Compound; Symmetry; Case; Functional; Result; lab value
PtHfSi₄; Amm2, No. 38; 4 GPa; WC; electronic density of states near the Fermi level (within about 0.2 eV) 0.474 states/eV per atom; -
Co₅Fe₆Dy₃B₄; P6/mmm, No. 191; -; PBE; E_form -0.33 eV per atom; -
YScGaN3; P3m1; -; r²SCAN; computed minimum direct energy gap 2.265 eV; -
Ag2In2Si; Cm; -; PBEsol; "shortest In nearest-neighbour distance 2.892 Å; maximum first-shell In–neighbour separation r_max 3.435 Å"; -
Al₂Ga₃InN₆; Cm, No. 8; +2% uniaxial deformation along [010]; PBEsol; "unit cell dimension a 11.77 Å; b lattice parameter 3.274 Å; lattice parameter c 7.616 Å; ρ_calc 5.418 g cm⁻³; average nearest-neighbor distance 1.936 Å; shortest Al nearest-neighbour distance 1.899 Å"; -
PtCa₄O₆; R-3c, No. 167; -; PBEsol; atomic volume 12.6 Å³/atom; volume 12.87 Å³/atom (296 K, diffraction)
ordered K₀.₅Na₀.₅H₂N; Pm, No. 6; -; r²SCAN; "shortest N nearest-neighbour distance 1.024 Å; maximum first-shell N–neighbour separation r_max 1.025 Å"; -
Ni₂IrGeSi₂; Pm, No. 6; -; PET-OMat-S (machine-learned potential); E_form -0.38 eV per atom; -